formula, space group, theory, remark, heat of formation [eV atom⁻¹], observed
HfZrMoN₃, P3m1, PBE+D3(BJ)-ATM+SOC, -, -1.3, -
δ-caesium lead triiodide, Pnma, PBEsol, -, -1.2, formation enthalpy = -538.9 kJ/mol (solution calorimetry in DMSO)
MnNiSnO₄, Imma, PBE+U, -, -1.7, -
YTaO₄ (yttrium orthotantalate), P4̄m2, SevenNet-l3i5+D3(BJ) (machine-learned potential), -, -3.1, "YTaO4 (M' monoclinic, P2/c): formation enthalpy = -2067 kJ/mol (powder, 298 K, oxide melt solution calorimetry with literature oxide enthalpies)"
Ba3TaTi2O9, P4/mmm, PBE, -, -3.0, -
InB₅N₆, P6̄2m, r²SCAN+D3(BJ), -, -0.8, -
RbKCd₂F₆, P4/mmm, PBEsol, -, -2.4, -
MgZn₄Se₃Te₂, R3m, SCAN, doubtful: it includes the strain energy of another functional's geometry, -0.8, -
HfVTiN₃, P3m1, PBEsol, -, -1.7, -
MnBC, P-6m2, PBEsol, doubtful: it includes the strain energy of another functional's geometry, 0.1, -
LaPb₂TaO₆, Pmm2, r2SCAN, -, -2.4, -
Y2Mg3Cd5, Amm2, PET-MAD-S 1.6 (machine-learned potential), -, -0.1, -
NaGeN, P6₃mc, PW91, doubtful: it includes the strain energy of another functional's geometry, -0.2, -
Mg₂CdZnS₄, Cm, MACE-MPA-0 (machine-learned potential), -, -1.1, -
BaTi₂SnO₆, Fm3̄m, SevenNet-0 (machine-learned potential), -, -2.7, -
NaCa₂Ta₃O₁₀, P4/mmm, r2SCAN, -, -3.1, -
Sn₂GeSiO₈, I4̄, MACE-MPA-0+D3(BJ) (machine-learned potential), -, -2.1, -
Ta₂MoHg, Fm3̄m, PET-OMat-S (machine-learned potential), -, 0.3, -
BaSrHfTaO₆, F4̄3m, PBE, -, -3.1, -
Pt₃In₇, Im3̄m, LDA, -, -0.5, -
In₄PAs₂Sb, Amm2, vdW-DF2, -, -0.2, -
Cu₃AgCl₄, P4̄3m, PET-OMAD-S+D3(BJ) (machine-learned potential), -, -0.4, -
NaLaSi₄, Pmmm, PBEsol, -, -0.3, -
GeSn5N8, Pm, PBE, doubtful: it includes the strain energy of another functional's geometry, 0.3, -